Simulation summary

AlY2BN4 in Pm, no. 6
functional: PBEsol
m_e*: 0.53 m_e

Cu2SrB2O6 in I4/mcm, no. 140
functional: MACE-MPA-0 (machine-learned potential)
remark: not the ground state
volume: 13.0 Å³/atom
measured: volume 12.25 Å³/atom (diffraction)

LaB2C2 in P4/mbm, no. 127, +2% equibiaxial strain in (001)
functional: PBE
a-axis length: 5.510 Å
unit-cell edge length c: 3.946 Å
calculated density: 5.116 g/cm^3
average nearest-neighbor distance: 1.827 Å
shortest bond length from La to its first coordination sphere: 2.860 Å
d_max from La to its first coordination shell: 2.906 Å
measured: unstrained LaB2C2 (P4/mbm): a = 5.402, c = 3.959 Å (diffraction)

PbFCl-type ZrOS
functional: PBEsol
lowest optical phonon frequency at Γ (imaginary shown as negative): 169.3 cm-1

wurtzite CdSe, ε_[0001] = +3%, uniaxial
functional: optB88-vdW
computed electronic band gap: 0.43 eV
measured: unstrained CdSe (hexagonal, P63mc): band gap 1.74 eV

TiCu in P3m1
functional: MACE-MPA-0 (machine-learned potential)
lowest optical phonon frequency at Γ (imaginary shown as negative): 29.05 cm-1

hcp Au in P63/mmc, no. 194, +1% equibiaxial strain in (11-20)
functional: PBE
DOS near E_F (about ±0.2 eV): 0.307 states/eV per atom
E(ε) − E(0): -1.088 meV atom⁻¹
direction-averaged in-plane stress σ_ip (positive for tension): -0.254 GPa

Hg2CdSeTe2 in P3m1, no. 156, +1.8% [1-100]/[11-20] shear strain
functional: PBE
lowest optical phonon frequency at Γ (imaginary shown as negative): 19.89 cm-1

TlNi2F6 in P42/mnm, no. 136
functional: PBE+U
magnetic moment: 0.00 μB/atom

Cu4Pt in Immm, no. 71, +0.8% equibiaxial strain in (001)
functional: EAM (force field)
remark: doubtful: it relaxed to a cell whose proportions differ from the given one's by over 8%
E(ε) − E(0): 1.143 meV atom⁻¹
direction-averaged in-plane stress σ_ip (positive for tension): 1.902 GPa

Al4PAs2Sb in Pmm2, no. 25
functional: r2SCAN
remark: doubtful: it includes the strain energy of another functional's geometry
heat of formation: -0.53 eV/atom

Ag2SrSi2 in I4/mmm, no. 139, +2% equibiaxial strain in (001)
functional: PBEsol
out-of-plane strain ε_⊥ for the (001) orientation: -1.743 %

β-InSe, +0.8% equibiaxial strain in (0001)
functional: PBE+D3(BJ)
computed electronic band gap: 0.21 eV
measured: unstrained InSe (P63/mmc): band gap 1.34 eV (12 K, photoluminescence)

SnZrS2Se2 in Cm, no. 8, +2.4% equibiaxial strain in (100)
functional: r²SCAN+D3(BJ)
a-axis length: 13.48 Å
unit-cell parameter b: 3.817 Å
unit-cell edge length c: 6.690 Å
calculated density: 4.705 g/cm^3
average nearest-neighbor distance: 2.618 Å
shortest bond length from Se to its first coordination sphere: 2.689 Å

InVCSn in P3m1, no. 156, under an applied pressure of 1 GPa
functional: MACE-MPA-0 (machine-learned potential)
volume: 19.4 Å³/atom

ZnSnO3 in R32, started as R32
functional: PBEsol
remark: doubtful
orientationally averaged electronic relative permittivity ε_r,∞: 4.868
polarization-averaged long-wavelength refractive index: 2.206